Compound  Space group  System  measured  Theory  Remark  Result
SnSi4Ge5  I-4  +1.6% uniaxial strain along [001]  -  HSE06@PBE  -  calculated smallest direct gap 1.642 eV
MoWO5  Amm2  -  -  PBE  -  energy of formation -1.99 eV per atom
GdRu2  Fd-3m  -2.4% biaxial strain in the (001) plane  -  LDA  -  density 11.79 g/cm³; mean distance to the nearest neighbour 2.712 Å; shortest distance from Gd to its first shell of neighbours 3.019 Å; longest distance from Gd to its first shell of neighbours 3.207 Å; strain normal to the (001) plane 4.278 %
GaTe  -  two-dimensional (2D) nanosheet, +0.8% biaxial strain in its plane  -  PBE  -  lowest optical phonon at the zone centre (negative if imaginary) 43.30 cm⁻¹
CuInSe2  P3m1  -  CuInSe2 (I-42d): highest zone-centre phonon 212 cm⁻¹ (unpolarised far-infrared reflectivity)  PBE  without LO-TO splitting  top optical phonon 211 cm⁻¹
tetragonal perovskite SrRuO3  I4/mcm  -  SrRuO3 (perovskite, Pnma): ordered moment 1.4 μB (for Ru, neutron diffraction)  PBE  -  density of states within about 0.2 eV of the Fermi level 0.431 states/eV per atom; spin polarisation near the Fermi level -35.11 %; largest spin moment on one atom 1.318 μB
Zn2Ga3AlO8  R-3m  +1.5% biaxial strain in the (0001) plane, other dimensions held  -  PBEsol  -  mean distance to the nearest neighbour 1.968 Å; shortest distance from O to its first shell of neighbours 1.948 Å; longest distance from O to its first shell of neighbours 2.014 Å
Nb4CN3  Pmmm  -  -  SevenNet-0 (machine-learned potential)  -  volume 11.2 Å³ per atom
AlBN2  P3m1  -1% biaxial strain in the (0001) plane  -  PET-OMAD-S (machine-learned potential)  -  energy relative to the unstrained cell 3.087 meV/atom; mean in-plane stress, positive in tension -6.162 GPa
Sr2TiCrO6  P4/mmm  -2.25% biaxial strain in the (001) plane  -  RPBE  -  density of states within about 0.2 eV of the Fermi level 0.275 states/eV per atom; spin polarisation near the Fermi level 99.45 %; largest spin moment on one atom 1.815 μB
Ga4PAs3  Pc  +2% biaxial strain in the (010) plane  -  PET-OMat-S (machine-learned potential)  -  volume 23.8 Å³ per atom
Sr2RuSnO6  I4/m  +1% uniaxial strain along [001]  -  optB86b-vdW  -  net moment 0.20 μB per atom
KMgScN2  P-4m2  -  -  PBE+rVV10L  -  energy of formation -0.84 eV per atom
In2GaAlN4  I-4  +1.5% biaxial strain in the (001) plane  -  PBE  -  calculated band gap 0.89 eV
delta′-Ti2N  -  +2% biaxial strain in the (001) plane  unstrained Ti2N (P42/mnm): density 4.91 g/cm³ (X-ray density); unstrained Ti2N (δ', I41/amd): a = 4.144, c = 8.787 Å  PBEsol  -  lattice constant a 4.190 Å; lattice constant c 8.671 Å; density 4.788 g/cm³; mean distance to the nearest neighbour 2.017 Å; shortest distance from Ti to its first shell of neighbours 2.017 Å; longest distance from Ti to its first shell of neighbours 2.100 Å
CaTi2O5  Pmmn  at 10 GPa  -  PBE+rVV10L  -  hole mass (harmonic mean over directions) 2.041 m_e
RuIr  Pm-3m  on the lattice of RuTa  -  LDA  -  calculated band gap 0.00 eV
NbWS2Te2  P3m1  -  -  PBE+D3(BJ)  -  bulk modulus 51 GPa
3R-CaGe2  R-3m  -  -  MACE-MPA-0 (machine-learned potential)  -  volume 24.0 Å³ per atom
RuNiSi2  P21  +1.6% uniaxial strain along [001]  -  PBE  -  calculated band gap 0.00 eV
cubic perovskite SrTiO3  -  +3% biaxial strain in the (001) plane  -  PBE  -  energy relative to the unstrained cell 21.93 meV/atom; mean in-plane stress, positive in tension 8.920 GPa
FeTaSe4  P-6m2  spins ferromagnetic  -  r²SCAN+rVV10  -  net moment 0.42 μB per atom
Al2HgSn  Cm  -  -  PBEsol  -  mean distance from the Al site to its 12 nearest neighbours 3.016 Å
β-TiBr3  P63/mcm  +1.2% biaxial strain in the (0001) plane  -  PBE+D3(BJ)  -  net moment 0.06 μB per atom
SbSI  Pnma  +2% biaxial strain in the (001) plane  -  PBE+D3(BJ)  -  mean electron mass 0.32 electron masses
AlGaHfMoO8  Cm  +1.2% biaxial strain in the (010) plane  -  r2SCAN  -  volume 12.4 Å³ per atom
rock-salt SnTe  Fm-3m  +0.75% biaxial strain in the (0001) plane  unstrained SnTe (rock salt, Fm-3m): band gap 0.18 eV  LDA (VWN)  -  calculated band gap 0.00 eV
NiAg2O4  I41/a  on the lattice of NiCu2O4  -  PBE  -  mean distance to the nearest neighbour 1.865 Å; mean distance from the Ag site to its 4 nearest neighbours 2.004 Å
InGaAlAs3  P3m1  -  -  PET-OMat-S (machine-learned potential)  -  bulk modulus 57 GPa
defect chalcopyrite CdGa2Te4  -  -  volume 31.32 Å³/atom (diffraction)  PBE  -  volume 33.7 Å³ per atom
HfTi4Se10  P-3m1  -2.4% biaxial strain in the (0001) plane  -  optB88-vdW  -  volume 22.4 Å³ per atom
GaB5N5P  P3m1  -  -  r²SCAN+rVV10  -  volume 10.0 Å³ per atom